We ran PET-OMAD-S (machine-learned potential) on hexagonal CaH9Re (P63/mmc) and found that its E_f is -0.29 eV atom⁻¹. When monoclinic Al2Ga2HfSc3 (C2/m) is calculated with DFT (PBE), the E_f is -0.46 eV atom⁻¹. We ran DFT (PBEsol) on Cr2Mo2FeCoB4 (P2/m) (remark: doubtful: it includes the strain energy of another functional's geometry) and found that its E_f is -0.44 eV atom⁻¹. We ran DFT (PBE) on monoclinic Cd5HgSe3Te3 (Cm) (remark: doubtful: it includes the strain energy of another functional's geometry) and found that its E_f is -0.45 eV atom⁻¹. We ran r2SCAN meta-GGA on tetragonal Al2O8TaV (I-4) and found that its E_f is -2.85 eV atom⁻¹. When trigonal B2NP (P3m1) is calculated with PET-OMAD-S (machine-learned potential), the E_f is -0.35 eV atom⁻¹. When MgSc6HfO12 (C2) is calculated with rSCAN (remark: doubtful: it includes the strain energy of another functional's geometry), the E_f is -3.55 eV atom⁻¹. We ran DFT (PBE) on rhombohedral As2MgSn (R3m) and found that its E_f is -0.26 eV atom⁻¹. When rhombohedral Al4As3GaSb2 (R3m) is calculated with DFT (PBEsol), the E_f is -0.24 eV atom⁻¹. We ran DFT-LDA on chalcopyrite-type LiN2P (remark: doubtful: it includes the strain energy of another functional's geometry) and found that its E_f is -1.18 eV atom⁻¹. When In2Ga4P2Sb3As (P1) is calculated with DFT-LDA, the E_f is -0.21 eV atom⁻¹. When monoclinic Mo2NbW2 (C2/m) is calculated with MACE-MPA-0 (machine-learned potential), the E_f is -0.06 eV atom⁻¹. We ran DFT (PBEsol) on trigonal AgCo2Ni (P3m1) and found that its E_f is 0.27 eV atom⁻¹. We ran MACE-MPA-0 (machine-learned potential) on tetragonal ordered Hf0.5Ti0.5O2 (I-4m2) and found that its E_f is -3.46 eV atom⁻¹. In the lab, HfTiO4 (orthorhombic alpha-PbO2 type, disordered, Pbcn) shows a formation enthalpy of -2034 kJ/mol (powder, 298 K, oxide-melt solution calorimetry with tabulated oxide enthalpies). When MgCd4ZnSe6 (Pm) is calculated with MACE-MPA-0 (machine-learned potential), the E_f is -0.75 eV atom⁻¹. When monoclinic Lu3O3S3Y (Pm) is calculated with MACE-MPA-0 (machine-learned potential), the E_f is -2.86 eV atom⁻¹. We ran PBE+D3(BJ) on tetragonal AlAs2Ga2Sb (I-4m2) (remark: doubtful: it includes the strain energy of another functional's geometry) and found that its E_f is -0.24 eV atom⁻¹. We ran DFT-LDA on NbP (I41md) and found that its E_f is -1.13 eV atom⁻¹. We ran SevenNet-l3i5 (machine-learned potential) on monoclinic Co4FeMn3P4 (Pm) and found that its E_f is -0.64 eV atom⁻¹. We ran DFT (PBEsol) on cubic IrSi2 (Fm-3m) and found that its E_f is -0.56 eV atom⁻¹. We ran DFT (PBE) on cubic Cd2F3H (Pn-3m) (remark: doubtful: it includes the strain energy of another functional's geometry) and found that its E_f is -1.48 eV atom⁻¹. When orthorhombic Al2As3Ga (Imm2) is calculated with r2SCAN meta-GGA (remark: doubtful: it includes the strain energy of another functional's geometry), the E_f is -0.57 eV atom⁻¹. When SiGe (R-3m) is calculated with PW91, the E_f is 0.03 eV atom⁻¹. We ran DFT (PBE) on Ti2TaNbNi4Al8 (Fmm2) and found that its E_f is -0.31 eV atom⁻¹.